| compound | symmetry | case | method | remark | result | experiment |
|---|---|---|---|---|---|---|
| orthorhombic BaLaHfTaO$_{4}$N$_{2}$ | #36 | - | r2SCAN+rVV10 | - | G-modulus 67 GPa; E-modulus 174 GPa | - |
| TaGaSi | Fdd2 | (110) surface, slab: large | RPBE | - | RPBE adsorption energy of H -0.41 eV; RPBE adsorption energy of N -1.15 eV; DFT-RPBE ΔΔE_ads(H − N) 0.73 eV | - |
| BaNiO2 | Cmcm | (010) surface | RPBE | relaxed again to a volume 8% larger than its try's | RPBE adsorption energy of H -0.06 eV | - |
| Ag4GaTa3O12 | R-3 | (02-21) surface | r2SCAN | - | surface formation energy 0.88 J m⁻² | - |
| (10$\bar{1}$1) hexagonal Ru$_{2}$Ir$_{3}$B$_{3}$ surface | #187 | - | r2SCAN | - | surface formation energy 2.49 J m⁻² | - |
| BaTi6Ta3C6O6 | C2/m | - | r2SCAN | - | B$_{0}$ 156 GPa | - |
| BaRh2P4 | I4/mmm | - | r2SCAN | - | G-modulus 58 GPa; E-modulus 149 GPa | - |
| KBiO(SO4) | I-4 | (121) surface | r2SCAN | perhaps lowered by a distortion | surface formation energy 0.16 J m⁻² | - |
| monoclinic Li$_{3}$CuGa$_{2}$Al$_{2}$Ge$_{8}$N$_{16}$ | #6 | - | derived from HSE06, and from the study of doping limits (r2SCAN, against HSE06's band edges) | - | energy difference between the n-type and p-type doping limits 0.88 eV | - |
| (10$\bar{1}$) monoclinic Sc$_{2}$HfO$_{5}$ surface | #15 | - | r2SCAN | may be polar | surface formation energy 2.03 J m⁻² | - |
| monoclinic Rb$_{2}$CuZn$_{2}$Ga$_{2}$AlS$_{8}$ | #9 | - | HSE06 | - | theoretical E$_{g}$^dir 3.06 eV | - |
| (21$\bar{3}$1) rhombohedral PtTe$_{6}$ surface | #148 | - | r2SCAN+rVV10 | - | electron work function 4.65 eV | - |
| orthorhombic ScCoGa | #62 | - | r2SCAN | - | maximum local moment m$_{max}$ 0.92 μ_B; saturation magnetization 0.00 T; absolute DOS spin polarization at E$_{F}$ 0.00 %; lowest energy among non-FM spin configurations, referenced to FM -16 meV per magnetic atom | - |
| NaCa3Dy2Ru6Si6 | P4mm | - | r2SCAN | - | E$_{form}$ -0.76 eV/atom | - |
| monoclinic KNa$_{5}$Ba$_{3}$O$_{6}$ | #11 | - | r2SCAN+rVV10 | - | G-modulus 31 GPa; E-modulus 78 GPa | - |
| Ca2NiSn6 | Fm-3m | - | r2SCAN | - | atomic volume 25.3 A^3/atom | - |
| cubic RhInSn | #216 | - | PBEsol | - | density ρ 8.99 g/cm³; DOS(E$_{F}$) 0.53 per eV per atom | - |
| HfTa2O3(PO4)2F2 | P21 | start: r²SCAN | G0W0@r2SCAN | - | G0W0-corrected r2SCAN minimum direct band gap 5.14 eV; ΔE$_{g}$ (direct minus fundamental, G0W0 from r²SCAN) 0.00 eV | - |
| cubic ordered AlAs$_{0.25}$P$_{0.75}$ | #215 | - | r2SCAN | - | atomic volume 21.1 A^3/atom | - |
| triclinic Na$_{7}$EuGa$_{6}$AlGe$_{5}$O$_{24}$(BH$_{4}$)$_{2}$ | #1 | - | r2SCAN | - | E$_{form}$ -1.75 eV/atom | - |
| hexagonal Al$_{3}$BC | #185 | - | r2SCAN | - | density ρ 2.86 g/cm³; cohesive energy per atom 5.11 eV/atom | - |
| tetragonal ordered Mg$_{0.25}$Zn$_{0.75}$O | #115 | - | HSE06 | - | theoretical band-gap energy 2.87 eV | Mg0.25Zn0.75O (alloy, P63mc): band gap 3.83 eV (film, optical absorption) |
| tetragonal Ta$_{4}$W$_{3}$As$_{2}$ | #139 | - | r2SCAN | - | density ρ 15.37 g/cm³; energy above the lowest-energy combination of other phases 92 meV/atom; cohesive energy per atom 7.10 eV/atom; DOS(E$_{F}$) 0.35 per eV per atom | - |
| triclinic CuHfRuNb$_{7}$O$_{21}$ | #1 | - | r2SCAN | - | E$_{form}$ -2.66 eV/atom | - |